First-principles data

Crystal & Symmetry & Case & Method & Result & experiment \\
\hline
Rb$_{3}$Nb(O$_{2}$)$_{4}$ & No. 121 & - & r²SCAN & static dielectric constant κ 8.1 & - \\
Tl$_{2}$AgCuS$_{2}$ & No. 14 & - & r²SCAN & V/N 26.0 Å3/atom & - \\
α-NaFeO2 & R-3m & - & r²SCAN & net magnetization 0.00 μB/atom & saturation moment per atom 1.25 μB (in a saturating field, pulsed-field magnetization to 25 T) \\
Cs2HgTiCl6 & Fm-3m & - & HSE & theoretical minimum direct band gap 1.33 eV & - \\
AgZnAl & No. 62 & - & r²SCAN & theoretical density 7.07 g/cm3; energy relative to the most stable decomposition products 30 meV/atom; cohesion energy 2.65 eV/atom; total density of states (TDOS) at E$_{F}$ 0.12 per eV per atom & - \\
pyrite-type ZnS$_{2}$ & - & - & r²SCAN+rVV10 & theoretical minimum direct band gap 1.92 eV & - \\
Y4CI5 & C2/m & - & r²SCAN+rVV10 & E$_{form}$ -1.32 eV/atom & - \\
WOCl$_{2}$ & No. 12 & wavelength: 760, thickness: 10 & r²SCAN+rVV10 & yellowness (b*) 25; chroma √(a*² + b*²) 26; α$_{sol}$ (flat surface) 59 %; daylight transmittance at a film thickness of 10 nm 96 %; hyperbolic bandwidth 1.26 eV; polarization contrast in reflectance at 760 nm 78 points & - \\